Computed values

Calculations on CdZnSe2 in R3m with DFT (PBEsol) yield a shear modulus (Hill average) of 20.24 GPa, a Young's modulus (Hill average) of 54.29 GPa, an elastic constant C11 of 86.52 GPa, an elastic constant C12 of 41.31 GPa and an elastic constant C13 of 39.06 GPa. With PET-OMAD-S (machine-learned potential), we obtain for CaF2 (calcium fluoride) in Fm-3m a shear modulus (Hill average) of 43.43 GPa, a Young's modulus (Hill average) of 110.9 GPa, an elastic constant C11 of 164.7 GPa, an elastic constant C12 of 41.74 GPa, an elastic constant C44 of 34.31 GPa and a Poisson's ratio (Hill average) of 0.277. In the lab, it shows a shear modulus of 42.7 GPa, a Young's modulus of 110 GPa, a C11 of 165 GPa (single crystal, 220 K), a C12 of 43.98 GPa (single crystal, 298 K), a C44 of 33.9 GPa (fluorite, single crystal, 298 K) and a Poisson's ratio of 0.28 (polycrystal, hot forged). With SevenNet-l3i5 (machine-learned potential), we obtain for TaWMo2 in F-43m a shear modulus (Hill average) of 47.27 GPa, a Young's modulus (Hill average) of 134.4 GPa, an elastic constant C11 of 354.3 GPa, an elastic constant C12 of 251.0 GPa, an elastic constant C44 of 44.56 GPa and a Poisson's ratio (Hill average) of 0.421. Calculations on ScAlP2 in P3m1 with DFT-LDA yield a shear modulus (Hill average) of 16.06 GPa, a Young's modulus (Hill average) of 45.03 GPa, an elastic constant C11 of 106.7 GPa, an elastic constant C12 of 56.85 GPa and an elastic constant C13 of 63.11 GPa. With PBE+D3(BJ), we obtain for zinc-blende CdS in F-43m a shear modulus (Hill average) of 15.74 GPa, a Young's modulus (Hill average) of 43.36 GPa, an elastic constant C11 of 70.17 GPa, an elastic constant C12 of 53.46 GPa and an elastic constant C44 of 24.01 GPa. Experiment gives CdS (P63mc) a shear modulus of 15 GPa. Experiment gives CdS (hexagonal, P63mc) a Young's modulus of 42 GPa (polycrystal, 293 K). With PET-OMAD-S (machine-learned potential), we obtain for KAg3Br4 in Pm-3m a shear modulus (Hill average) of 10.67 GPa, a Young's modulus (Hill average) of 29.51 GPa, a highest zone-centre vibration of the computed cell of 231.9 cm⁻¹, a Poisson's ratio (Hill average) of 0.383, a longitudinal speed of sound in a polycrystal of 3.160 km/s and a transverse speed of sound in a polycrystal of 1.376 km/s. With PET-OMAD-S (machine-learned potential), we obtain for AlBP2 in R3m a shear modulus (Hill average) of 63.34 GPa, a Young's modulus (Hill average) of 158.0 GPa, an elastic constant C11 of 174.3 GPa, an elastic constant C12 of 57.39 GPa, an elastic constant C13 of 54.85 GPa and an elastic constant C33 of 271.4 GPa. With DFT (PBEsol), we obtain for wurtzite boron nitride (-3.6% biaxial strain in the (10-10) plane) a shear modulus (Hill average) of 430.3 GPa, a Young's modulus (Hill average) of 996.1 GPa, an energy relative to the unstrained cell of 53.88 meV/atom, a mean in-plane stress, positive in tension of -43.44 GPa and a Poisson's ratio (Hill average) of 0.158. Experimentally, unstrained BN (cubic, F-43m) has a shear modulus of 405 GPa (polycrystal, 298 K, binderless sintered, grain size 2-12 um) and a Poisson's ratio of 0.12. Experimentally, unstrained BN (hexagonal, P63/mmc) has a Young's modulus of 35 GPa (ceramic, hot-pressed, perpendicular direction). With DFT (PBEsol), we obtain for epsilon-cobalt monosilicide a shear modulus (Hill average) of 128.3 GPa, a Young's modulus (Hill average) of 327.1 GPa, an elastic constant C11 of 408.2 GPa, an elastic constant C12 of 159.1 GPa, an elastic constant C44 of 130.8 GPa and a Poisson's ratio (Hill average) of 0.275. In experiments on it, the C11 is 345.3 GPa (single crystal, 300 K), the C12 is 133.2 GPa (single crystal, 6.5 K, sound velocities) and the C44 is 115.9 GPa (single crystal, 300 K). Calculations on LaSc3As4 in Pm-3m with PET-OMAD-S (machine-learned potential) yield a shear modulus (Hill average) of 34.85 GPa, a Young's modulus (Hill average) of 89.09 GPa, a highest zone-centre vibration of the computed cell of 237.8 cm⁻¹, an energy of mixing from ScAs and LaAs in the Fm-3m structure of 134.2 meV/atom, a Poisson's ratio (Hill average) of 0.278 and a longitudinal speed of sound in a polycrystal of 4.628 km/s. Calculations on NiPd in I41/amd with EAM (force field) yield a shear modulus (Hill average) of 45.62 GPa, a Young's modulus (Hill average) of 124.7 GPa, an elastic constant C11 of 183.7 GPa, an elastic constant C12 of 147.1 GPa, an elastic constant C13 of 137.8 GPa and an elastic constant C33 of 196.5 GPa. With PET-OMat-S (machine-learned potential), we obtain for ScInN2 in P-4m2 a shear modulus (Hill average) of 45.62 GPa, a Young's modulus (Hill average) of 122.1 GPa, an elastic constant C11 of 214.3 GPa, an elastic constant C12 of 63.15 GPa, an elastic constant C13 of 103.4 GPa and an elastic constant C33 of 161.9 GPa. With DFT (PBEsol), we obtain for zinc-blende GaAs in F-43m a shear modulus (Hill average) of 42.96 GPa, a Young's modulus (Hill average) of 107.0 GPa, an elastic constant C11 of 109.8 GPa, an elastic constant C12 of 49.96 GPa and an elastic constant C44 of 54.74 GPa. In experiments on it, the shear modulus is 48.7 GPa, the Young's modulus is 116 GPa, the C11 is 118.1 GPa (zincblende, single crystal, pure), the C12 is 53.2 GPa and the C44 is 59.5 GPa (zinc blende, single crystal, 300 K). With DFT (PBEsol), we obtain for La2O2Se (lanthanum oxyselenide) in P-3m1 a shear modulus (Hill average) of 51.00 GPa, a Young's modulus (Hill average) of 130.9 GPa, an elastic constant C11 of 160.3 GPa, an elastic constant C12 of 73.46 GPa, an elastic constant C13 of 68.24 GPa and an elastic constant C33 of 167.4 GPa. With DFT (PBEsol), we obtain for NaBiSe2 in R-3m a shear modulus (Hill average) of 22.19 GPa, a Young's modulus (Hill average) of 55.66 GPa, an elastic constant C11 of 78.18 GPa, an elastic constant C12 of 23.04 GPa and an elastic constant C13 of 23.46 GPa. With DFT (PBEsol), we obtain for Hg3STe2 in I-4m2 a shear modulus (Hill average) of 13.43 GPa, a Young's modulus (Hill average) of 36.74 GPa, an elastic constant C11 of 72.04 GPa, an elastic constant C12 of 28.53 GPa, an elastic constant C13 of 40.78 GPa and an elastic constant C33 of 54.81 GPa. Calculations on ScInGaN3 in P3m1 with PET-MAD-S 1.6 (machine-learned potential) yield a shear modulus (Hill average) of 103.0 GPa, a Young's modulus (Hill average) of 266.7 GPa, an elastic constant C11 of 389.0 GPa, an elastic constant C12 of 157.6 GPa, an elastic constant C13 of 106.7 GPa and an elastic constant C33 of 425.8 GPa. Calculations on In4P3Sb in I-42m with DFT (PBEsol) yield a shear modulus (Hill average) of 28.59 GPa, a Young's modulus (Hill average) of 73.87 GPa, an elastic constant C11 of 84.50 GPa, an elastic constant C12 of 46.50 GPa and an elastic constant C13 of 46.68 GPa. With PET-OMAD-S (machine-learned potential), we obtain for TaAl3 (tantalum trialuminide) in P4/mmm a shear modulus (Hill average) of 35.38 GPa, a Young's modulus (Hill average) of 95.60 GPa, a Poisson's ratio (Hill average) of 0.351, a longitudinal speed of sound in a polycrystal of 4.811 km/s, a transverse speed of sound in a polycrystal of 2.305 km/s and an elastic Debye temperature of 304.2 K. With PET-OMat-S (machine-learned potential), we obtain for L12 ZrIr3 in Pm-3m a shear modulus (Hill average) of 154.4 GPa, a Young's modulus (Hill average) of 386.9 GPa, an elastic constant C11 of 400.6 GPa, an elastic constant C12 of 191.0 GPa, an elastic constant C44 of 200.1 GPa and a Poisson's ratio (Hill average) of 0.253. With DFT (PBEsol), we obtain for ZrPtGe in F-43m (+1% biaxial strain in the (111) plane) a shear modulus (Hill average) of 63.36 GPa, a Young's modulus (Hill average) of 166.8 GPa, an energy relative to the unstrained cell of 3.035 meV/atom, a mean in-plane stress, positive in tension of 2.784 GPa and a Poisson's ratio (Hill average) of 0.316. Calculations on MgZnSe2 in R-3m (-1.2% uniaxial strain along [0001]) with DFT (PBEsol) yield a shear modulus (Hill average) of 34.72 GPa, a Young's modulus (Hill average) of 90.22 GPa, an elastic constant C11 of 123.8 GPa, an elastic constant C12 of 53.96 GPa and an elastic constant C13 of 45.93 GPa. With DFT (PBEsol), we obtain for ZnHg3Se4 in P-43m a shear modulus (Hill average) of 16.69 GPa, a Young's modulus (Hill average) of 45.44 GPa, a highest zone-centre vibration of the computed cell of 195.8 cm⁻¹, an energy of mixing from ZnSe and HgSe in the F-43m structure of 11.17 meV/atom, a Poisson's ratio (Hill average) of 0.361 and a longitudinal speed of sound in a polycrystal of 3.198 km/s. Calculations on Rb3As (rubidium arsenide) in P6_3/mmc with DFT (PBEsol) yield a shear modulus (Hill average) of 4.94 GPa, a Young's modulus (Hill average) of 13.04 GPa, an elastic constant C11 of 19.54 GPa, an elastic constant C12 of 12.19 GPa, an elastic constant C13 of 4.36 GPa and an elastic constant C33 of 27.58 GPa.